| crystal | symmetry | theory | mean atomic volume [Å3/atom] | experimental value |
|---|---|---|---|---|
| triclinic Rb2TlBiS3 | P-1, #2 | r2SCAN+rVV10 | 32.3 | - |
| rhombohedral CrGeTe3 | R-3, #148 | GGA-PBE | 31.4 | volume 27.36 Å³/atom (270 K, diffraction) |
| Li5SCl3 | P3m1 | r2SCAN+rVV10 | 18.7 | - |
| tetragonal AuInSe2 | I-42d, #122 | r²SCAN | 27.6 | - |
| tetragonal AgVOF5 | P4, #75 | r2SCAN+U+rVV10 | 15.2 | - |
| rhombohedral MgMn2MoO6 | R3, #146 | r²SCAN | 10.8 | - |
| cubic LaYNi4 | F-43m, #216 | GGA-PBEsol | 15.3 | - |
| orthorhombic Sc2Al3Si | Amm2, #38 | r²SCAN | 18.2 | - |
| hexagonal ScPtAs | P63mc, #186 | r²SCAN | 17.8 | - |
| triclinic BaCuNiO3 | P-1, #2 | r²SCAN | 14.7 | - |
| orthorhombic LiW2BO8 | Pnn2, #34 | r²SCAN | 11.9 | - |
| CuSiB6 | Pbcn | HSEsol | 8.7 | - |